DFT results

Crystal	Symmetry	System	experiment	Method	Remark	Result
As1 Ga2 P1	Cm	-	-	PBEsol	-	lattice parameter along the a axis 13.00 Å; unit cell dimension b 3.924 Å; lattice constant c 6.792 Å; density ρ 4.777 g cm⁻³; average nearest-neighbor distance ⟨dNN⟩ 2.378 Å; β (conventional cell) 100.1 deg
ilmenite-type MnSnO3	R-3	+3% biaxial strain in the (0001) plane, other dimensions held	-	mBJ	-	net magnetic moment μ 0.00 μ_B/atom
Bi2 Se1 Te2	-	two-dimensional (2D) nanosheet	-	HSEsol	doubtful	electron affinity 4.49 eV
InGaSSe	-	sheet	-	PBEsol	doubtful	E_vac − E_VBM 5.93 eV
Mo1 Sn2	P6_222	biaxial ε∥ = -0.8%, (0001) plane	-	PBEsol	-	E_strained − E_unstrained 2.039 meV atom⁻¹; mean in-plane stress σ∥ (positive = tensile) -2.178 GPa
fcc Ir	Fm-3m	at 3 GPa	Ir (Fm-3m) at ambient pressure: volume 14.15 Å³/atom (diffraction)	MEAM (force field)	-	average volume per atom 14.0 Å³ per atom
Pt3 S8 Sn1	-	two-dimensional (2D) nanosheet	-	GLLB-SC	-	calculated electronic band gap 2.29 eV
CO2	R32	-	-	HSE06@PBE	-	calculated electronic band gap 8.18 eV